Simulation summary

A sheet of WMoS4 in Cm (2 layers) was studied in HSE06@PBE (remark: doubtful), where its electron affinity χ equals 3.8 eV.
Within r²SCAN, a B1 MgS(001) slab (15.7 Å film) is found to have an electron affinity χ of 2.3 eV.
A free-standing 2D crystal of ordered In0.5Ga0.5Se0.5Te0.5 in R3m, #160 (2 layers) was studied in PBE+D3 (remark: doubtful), where its electron affinity χ equals 3.8 eV.
Within GGA-PBEsol, an ordered Hf0.5Zr0.5O2(110) slab in I41/a, #88 (3.6 Å film) is found to have an electron affinity χ of 2.5 eV.
Within revTPSS, a (11-20) film of InGaSb2 (about 9 Å thick, with As for the outermost Sb) is found to have an electron affinity χ of 3.8 eV.
Within r²SCAN+rVV10, a KNO3 phase IV(010) slab in Pnma, #62 (10.6 Å film) is found to have an electron affinity χ of 3.5 eV.
Within r²SCAN, a Si(001) slab (8.2 Å film, hydrogen-capped) is found to have an electron affinity χ of 3.6 eV.
Within rev-vdW-DF2, a free-standing 2D crystal of LiNH2O3 in P21/c, #14 (2 layers) is found to have an electron affinity χ of 3.4 eV.
Within GGA-PBE, the (11-20) surface of Ga2AsBi in P3m1 (6.5 Å film) is found to have an electron affinity χ of 4.4 eV.
Within HSE06@PBE, a θ-Al2O3(100) slab in C2/m, #12 (11.6 Å film) is found to have an electron affinity χ of 2.3 eV. As measured, Al2O3 (amorphous) has an electron affinity of 3 eV.
The (11-20) surface of NaLaOSe in R3m (16.0 Å film) was studied in PBE+D3, where its electron affinity χ equals 1.7 eV.
a thortveitite-type In2Si2O7(110) slab (15.4 Å film) was studied in DFT-LDA, where its electron affinity χ equals 5.1 eV.
Within GGA-PBE, an A-type Sc2O3(0001) slab (11.1 Å film) is found to have an electron affinity χ of 3.1 eV.
Within GGA-PBEsol, a free-standing 2D crystal of ordered In0.5Ga0.5S (remark: doubtful) is found to have an electron affinity χ of 4.5 eV.
Within WC, the (11-20) surface of rhombohedral Al4C3 in R-3m (6.7 Å film) is found to have an electron affinity χ of 3.3 eV.
an Al3As2Sb(11-20) slab in P3m1, #156 (6.2 Å film) was studied in HSE, where its electron affinity χ equals 4.8 eV.
Within r²SCAN+D3(BJ)-ATM, a free-standing 2D crystal of Pt3S2Se4 in C2/m, #12 (1 layer) is found to have an electron affinity χ of 4.4 eV.
The (001) face of karrooite (MgTi2O5) in Cmcm, #63 (10.0 Å film) was studied in GGA-PBEsol, where its electron affinity χ equals 3.9 eV.
a GaVC2(11-20) slab in P63mc, #186 (6.6 Å film) was studied in GGA-PBEsol, where its electron affinity χ equals 4.1 eV.
The (0001) surface of α-quartz SiO2 in P3221 (10.9 Å film) was studied in RPBE, where its electron affinity χ equals 4.3 eV. Experimentally, SiO2 (amorphous) has an electron affinity of 0.9 eV (298 K).
A free-standing 2D crystal of BiSbTe3 was studied in SCAN, where its electron affinity χ equals 4.5 eV.
a ScCu2InO4(11-20) slab in P-3m1, #164 (6.4 Å film) was studied in DFT-LDA, where its electron affinity χ equals 4.2 eV.
The (11-20) surface of wurtzite ZnS in P63mc (9.5 Å film) was studied in HSE06@PBE, where its electron affinity χ equals 3.1 eV. In the lab, ZnS (phase not stated) shows an electron affinity of 3.9 eV (300 K).
A free-standing 2D crystal of ordered Sn0.75Ge0.25SSe was studied in GGA-PBE (remark: doubtful), where its electron affinity χ equals 5.4 eV.
The (001) surface of rock-salt PbTe in Fm-3m (12.9 Å film) was studied in WC, where its electron affinity χ equals 3.6 eV. When PbTe (Fm-3m) is measured, the electron affinity is 4.6 eV (photoemission).
A free-standing 2D crystal of HfSSe in P3m1, #156 (1 layer) was studied in PBE+D3(BJ), where its electron affinity χ equals 5.0 eV.
a B1 PbSe(001) slab (9.4 Å film) was studied in rSCAN, where its electron affinity χ equals 3.6 eV. As measured, PbSe (Fm-3m) has an electron affinity of 4.2 eV.
Within HSE06@PBE, a (110) film of Si2N2O (about 9 Å thick, with P for the outermost N) is found to have an electron affinity χ of 3.5 eV.
Within GGA-PBE, a 4H-SiC(10-10) slab (5.4 Å film, hydrogen-capped) is found to have an electron affinity χ of 1.9 eV.
A sheet of 2H-MoTe2 in P63/mmc (3 layers) was studied in vdW-DF-cx, where its electron affinity χ equals 4.0 eV. Measurements on MoTe2 (P63/mmc) find an electron affinity of 4.14 eV (film, 5.6 nm, UPS valence edge combined with the Tauc gap).
Within GGA-PBE, a Ba2Te3(110) slab in I41md, #109 (4.7 Å film) is found to have an electron affinity χ of 3.0 eV.
Within GGA-PBEsol, a Sr2ScVO6(100) slab in I4/m, #87 (5.5 Å film) is found to have an electron affinity χ of 3.6 eV.